D019 MgCd3 (space group P63/mmc)
functional: DFT (r2SCAN)
total magnetic moment per atom: 0.00 μB per atom

NbCl2F2 (space group Immm)
functional: hybrid DFT (HSE06)
calculated E_g (direct): 3.07 eV

Ga2O3 (space group Cmc21)
functional: hybrid DFT (HSE06)
calculated band gap: 4.03 eV
experimental value: Ga2O3 (C2/m): band gap = 4.9 eV (bulk)

Ba2SrAsN (space group Ama2)
functional: a calculation of effective masses (r2SCAN on HSE06's structure, without spin-orbit coupling)
smallest principal effective mass of holes: 0.20 mₑ
hole effective mass in the heaviest direction: 0.68 mₑ
energy separation to the next band at the valence band maximum: 0.20 eV
closest approach in energy of the next band to the lowest conduction band in the vicinity of the CBM: 0.17 eV
smallest energy separation to the next band among states near the valence band maximum: 0.12 eV
mean m* of the heavier charge carrier (r²SCAN): 0.49 mₑ

CsZnSb2 (space group P2_1/c)
functional: DFT (r2SCAN)
volumetric mass density: 4.78 g/cm³
E_coh: 2.16 eV/atom

Ti2ZnB2 (space group Cmmm)
functional: DFT (r2SCAN)
volumetric mass density: 5.46 g/cm³
formation energy with respect to competing phases: 8 meV per atom
E_coh: 5.42 eV/atom
electronic density of states at the Fermi level N(E_F): 0.28 per eV per atom

BiInSe3 (space group R-3m)
functional: r2SCAN+rVV10
atomic volume: 27.2 Å^3/atom

CuCl (space group P3121)
functional: DFT (r2SCAN)
total magnetic moment per atom: 0.00 μB per atom

Na4TiSe4 (space group Pnma), gap: HSE06
functional: the Bethe-Salpeter equation (on r2SCAN's bands)
Bethe-Salpeter binding energy E_b of the first singlet exciton: 1.238 eV
first bright exciton energy above S_1: 267 meV
E(first non-dark singlet) − E(S_1): 0.000 meV

Nb2O5 (space group Cmm2), non-spin-polarized
functional: DFT (r2SCAN)
atomic volume: 14.0 Å^3/atom
experimental value: Nb2O5 (C2/c): volume = 11.91 Å³/atom (diffraction)

Zr3Al2C4 (space group R-3m)
functional: r2SCAN+rVV10
atomic volume: 12.4 Å^3/atom

Mg2HgIn (space group I4/mmm)
functional: DFT (r2SCAN)
volumetric mass density: 6.99 g/cm³
formation energy with respect to competing phases: 24 meV per atom
E_coh: 1.73 eV/atom
electronic density of states at the Fermi level N(E_F): 0.33 per eV per atom

Pt3CuAl8 (space group R-3m), wavelength: 532, thickness: 10
functional: DFT (r2SCAN)
minimum ħω_p over polarizations: 6.93 eV
middle principal plasma frequency normalised by the highest: 1
optical reflectance for 532 nm light: 70 %
−ε′/ε″ (532 nm): 1.54
perceptual lightness L*: 89
CIELAB red–green component: -1

TaPb7Se2 (space group P3m1)
functional: r2SCAN+rVV10
E_form: -0.29 eV/atom

K2(N3)Cl (space group R-3m)
functional: hybrid DFT (HSE06)
calculated E_g (direct): 5.56 eV

K3NaSr4Bi4 (space group P-3m1)
functional: DFT (r2SCAN)
E_form: -0.87 eV/atom

cubic KCdF3 (space group Pm-3m)
functional: vdW-DF3-opt2
E_form: -2.53 eV/atom

NbS (space group P-6m2)
functional: DFT (r2SCAN)
r2SCAN electron-phonon resistivity at 300 K in the lowest-resistivity direction: 12.99 μΩ cm
ratio of the largest to the smallest principal resistivity calculated with r2SCAN: 1.81
phonon contribution to the electrical resistivity at 77 K (Ziman formula): 2.09 μΩ cm
temperature coefficient of the phonon-limited resistivity at 300 K in r2SCAN: 0.39 % per K
Drude relaxation time at 300 K (r2SCAN): 7.1 fs
ħω_p (r²SCAN): 6.09 eV

CaY4Co2 (space group P-3m1)
functional: DFT (r2SCAN)
total magnetic moment per atom: 0.59 μB per atom

P2O3S2 (space group Pnn2)
functional: r2SCAN+rVV10
atomic volume: 18.5 Å^3/atom
experimental value: P2O3S2 (I-4c2): volume = 20.20 Å³/atom (diffraction)

B2 MgTl
functional: r2SCAN+rVV10
volumetric mass density: 8.08 g/cm³
formation energy with respect to competing phases: 9 meV per atom
E_coh: 2.12 eV/atom
electronic density of states at the Fermi level N(E_F): 0.33 per eV per atom

LiSrWN3 (space group Cc)
functional: DFT (r2SCAN)
total magnetic moment per atom: 0.00 μB per atom

2H delafossite CuAlO2
functional: r2SCAN+rVV10
total magnetic moment per atom: 0.00 μB per atom

HeCs2PdI6 (space group Fm-3m), element: Cs
functional: PBEsol, harmonic
lowest ω_opt(Γ) (PBEsol, negative if imaginary): 23 1/cm
GGA-PBEsol frequency of the top Gamma-point phonon excluding the LO shift: 224 1/cm
lowest cell-doubling zone-boundary phonon frequency from PBEsol (imaginary frequencies given as negative): 20 1/cm
most negative phonon frequency (PBEsol, 0 if no imaginary modes): 0 1/cm
upper edge of the PBEsol phonon spectrum: 224 1/cm
mean vibrational frequency calculated with the PBEsol functional: 88 1/cm